First-principles data

Crystal, Symmetry, System, observed, Functional, Remark, Result
monoclinic CdPbS2, Cm, -, -, rev-vdW-DF2, -, volume 23.8 Å³/atom
Heusler Pd2MnGe, Fm-3m, -, "saturation moment per atom 0.8 μB (L21, spontaneous magnetisation at 4.2 or 5 K)", PBEsol, -, magnetic moment 1.00 μB/atom
PbO, -, "free-standing 2D crystal, in-plane uniaxial ε = -2.4%, ⊥ shortest lattice translation", -, PBE, -, theoretical band gap 2.69 eV
trigonal Mo2SSe2Te, P3m1, -, -, LDA, -, lowest optical phonon at the zone centre (negative if imaginary) 28.38 cm⁻¹
NbVO4, I41md, -3% uniaxial strain along [001], -, PBE, -, density of states within about 0.4 eV of the Fermi level 0.381 states/eV per atom; spin polarisation near the Fermi level 64.40 %; largest spin moment on one atom 1.564 μB
monoclinic ordered Al2S1.5Se1.5, P2/m, uniaxial strain ∥ [100]: -1.5%, -, PBEsol+D3(BJ), -, electron effective mass 0.30 m_e
hexagonal ScInZn4O7, P63/mmc, -, -, SevenNet-l3i5 (machine-learned potential), -, volume 12.9 Å³/atom
LuLaGeI2, -, free-standing 2D crystal, -, PBEsol, doubtful, ionization potential 4.56 eV
hexagonal MgCsCl3, -, +0.5% biaxial strain parallel to (0001), -, PET-MAD-S 1.6+D3(BJ) (machine-learned potential), -, "energy relative to the unstrained cell 0.190 meV/atom; mean in-plane stress, positive in tension 0.217 GPa"
monoclinic Bi2Sb2Se3Te3, Pm, sheared by +1.5% between the [100] and [010] axes, -, PBE0@PBE, -, theoretical smallest direct gap 0.721 eV
WMoTe4, -, "sheet, +6% uniaxial strain along a shortest lattice vector, other dimensions held", -, GLLB-SC, -, hole mass (harmonic mean over directions) 0.447 m_e
monoclinic B2NSb, C2/m, -, -, rev-vdW-DF2, -, formation energy 0.08 eV/atom
rhombohedral InLiAsCl, R3m, -, -, RPBE, doubtful, hole mass (harmonic mean over directions) 0.202 m_e
vulcanite CuTe, Pmmn, -, volume 21.37 Å³/atom (diffraction), LDA, -, volume 22.1 Å³/atom
low cristobalite (SiO2), -, "(001) biaxial strain, ε_∥ = +2.4%, ε_⊥ = 0", "unstrained SiO2 (P42/mnm): optical gap 8.75 eV (single crystal, 290 K, optical absorption threshold)", HSE06@PBE, -, theoretical smallest direct gap 7.204 eV
rhombohedral Al2YLaO6, R32, -0.8% biaxial strain parallel to (0001), -, PBEsol, -, "energy relative to the unstrained cell 2.051 meV/atom; mean in-plane stress, positive in tension -3.821 GPa"
orthorhombic CoSb2, -, -, "CoSb2 (P21/c): formation enthalpy -13 kcal/mol (single crystal, 298 K)", LDA, -, formation energy -0.25 eV/atom
trigonal Zn2CdS2Te, P3m1, -, -, PET-OMat-S (machine-learned potential), -, lowest optical phonon at the zone centre (negative if imaginary) 22.72 cm⁻¹
monoclinic NiFeO2, C2/m, -, -, SevenNet-l3i5 (machine-learned potential), doubtful: it relaxed to a cell whose proportions differ from the given one's by over 8%, bulk modulus 220 GPa
corundum-type Ga2O3, -, "(11-20) biaxial strain, ε_∥ = -1.5%, ε_⊥ = 0", "Ga2O3 (alpha (corundum, rhombohedral), R-3c): electron mass 0.316 m_e (film, along c, infrared ellipsometry)", PBE, -, electron effective mass 0.22 m_e
monoclinic PbGeSiN4, Pm, -, -, MACE-MPA-0 (machine-learned potential), -, volume 13.9 Å³/atom
orthorhombic InB7P8, Pmm2, -, -, LDA, doubtful: it includes the strain energy of another functional's geometry, formation energy 0.34 eV/atom
orthorhombic CrO2, Pbcn, -, "CrO2 (tetragonal, P42/mnm): density 4.89 g/cm³ (298 K)", PBEsol, -, density 5.074 g/cm³; mean distance to the nearest neighbour 1.878 Å; lattice constant a 4.270 Å; lattice constant b 5.345 Å; lattice constant c 4.818 Å; shortest distance from Cr to another atom 1.878 Å
Ti2NbVO8, Immm, -, -, PBEsol, -, lattice constant a 5.896 Å; lattice constant b 6.527 Å; lattice constant c 6.588 Å; density 4.814 g/cm³; mean distance to the nearest neighbour 1.957 Å; shortest distance from Ti to its first shell of neighbours 1.936 Å
rhombohedral MgBe3S3Se, R3m, -, -, PBEsol, -, elastic constant C13 38.21 GPa; elastic constant C33 181.1 GPa; elastic constant C44 23.00 GPa; Poisson's ratio (Hill average) 0.294; longitudinal speed of sound in a polycrystal 6.727 km/s; transverse speed of sound in a polycrystal 3.634 km/s
monoclinic ordered Hf0.5Ti0.5O2, P21/m, +1.2% biaxial strain parallel to (010), -, PBE, -, longest distance from Ti to its first shell of neighbours 2.017 Å; strain normal to the (010) plane -0.672 %
MoTe2, -, "sheet, +2.4% biaxial strain in its plane", -, rSCAN, -, lowest optical phonon at the zone centre (negative if imaginary) 115.5 cm⁻¹
hexagonal AlSc2P3, P-6m2, at a pressure of 10 GPa, -, LDA, -, density of states within about 0.2 eV of the Fermi level 0.200 states/eV per atom
orthorhombic Ni9Pt2Fe, Cmmm, +1.5% biaxial strain parallel to (001), -, PBE, -, "density of states within about 0.4 eV of the Fermi level 1.297 states/eV per atom; spin polarisation near the Fermi level -56.84 %; largest spin moment on one atom 2.921 μB; energy relative to the unstrained cell 3.470 meV/atom; mean in-plane stress, positive in tension 3.088 GPa"
orthorhombic CoPtSi2, Pmc21, uniaxial strain ∥ [100]: -2.4%, -, PBE, -, longest distance from Co to its first shell of neighbours 2.860 Å; mean transverse strain 0.886 %
tetragonal AgCs2SbI6, P4/mmm, +1.2% biaxial strain parallel to (100), -, SevenNet-l3i5 (machine-learned potential), -, "energy relative to the unstrained cell 1.369 meV/atom; mean in-plane stress, positive in tension 0.392 GPa"
cubic ScTlK2Br6, Fm-3m, with the lattice vectors of K2TlGaBr6, -, PBE, -, theoretical band gap 2.78 eV